When Zn3InGaO6 (R3m) (uniaxial [1-100] strain of +3.6%, laterally clamped) is calculated with DFT-PBEsol, the m_e* is 0.17 m_0. Experiment gives unstrained Zn3InGaO6 (R-3m) an electron mass of 0.2 m_e (Seebeck coefficient against carrier density).
We ran PET-OMat-S (machine-learned potential) on CeCu2SiGe (I4mm) (-1.6% (100) biaxial strain) and found that its E_strain is 5.888 meV per atom and its average of the two in-plane principal stresses (tension taken as positive) is -3.572 GPa.
We ran optB86b-vdW on Mg3Cd4SeTe6 (Cm) (-2% (001) biaxial strain) and found that its calculated direct gap E_g,dir is 1.222 eV.
When WZ aluminum arsenide (-3% (0001) biaxial strain) is calculated with GFN1-xTB (tight binding), the average volume per atom is 20.8 Å3/atom. Measurements on unstrained AlAs (F-43m) find a volume of 22.67 Å³/atom (diffraction).
We ran GFN1-xTB (tight binding) on Ge4Si (C2/m) (+0.8% biaxial strain in the (100) plane) and found that its E_strain is 1.263 meV per atom and its average of the two in-plane principal stresses (tension taken as positive) is 1.051 GPa.
We ran PBE+D3(BJ) on 3R-molybdenum diselenide (+2% (0001) biaxial strain) and found that its average volume per atom is 20.2 Å3/atom.
We ran DFT-PBE on MgHgSeTe (Pmm2) (fixed CdHgSeTe cell) (remark: doubtful: the gap is so narrow that the bands may be inverted) and found that its m_e* is 0.05 m_0.
We ran DFT-PBEsol on WCoNi2Si8 (P2/m) (remark: doubtful: it includes the strain energy of another functional's geometry) and found that its E_f is -0.26 eV atom⁻¹.
When HfZr2TiSe8 (Pmm2) is calculated with DFT-PBEsol, the magnetic moment is 0.05 μB/atom.
We ran HSE06@PBE on BaAlBO3F2 (P-62c) ([0001] axis strained uniaxially by -1.5%) and found that its calculated electronic band gap is 8.40 eV. In experiments on unstrained BaAlBO3F2 (P-62c), the optical gap is 7.52 eV (UV absorption edge).
When a sheet of MoSSe (-0.8% uniaxial strain in its plane, at right angles to a shortest lattice vector) is calculated with DFT-PBE, the calculated electronic band gap is 1.59 eV.
When chalcopyrite BeSnAs2 (I-42d) (-0.5% uniaxial strain along [110]) is calculated with PBE0@PBE, the calculated electronic band gap is 1.78 eV.
We ran DFT-PBE on GeHf5N8 (I-4) (-1.5% (001) biaxial strain) and found that its cell parameter a is 7.455 Å, its cell length c is 7.468 Å, its density is 8.618 g/cm^3, its mean NN distance is 1.986 Å, its shortest Hf–X distance (X in the first shell) is 2.032 Å and its longest Hf bond length in the first coordination shell is 2.095 Å.
We ran PBE0 on FeSi-type cobalt monosilicide (+3% (001) biaxial strain) (remark: doubtful: the step to a band edge, which was taken from another method's bands, may not hold here) and found that its calculated direct gap E_g,dir is 0.817 eV.
We ran DFT-PBEsol on aluminum tantalate (AlTaO4) (P-4m2) (remark: doubtful) and found that its direction-averaged hole mass m_h (harmonic mean) is 0.981 m_0.
We ran PET-OMAD-S (machine-learned potential) on TaTiSi2 (Cmmm) and found that its average volume per atom is 15.0 Å3/atom.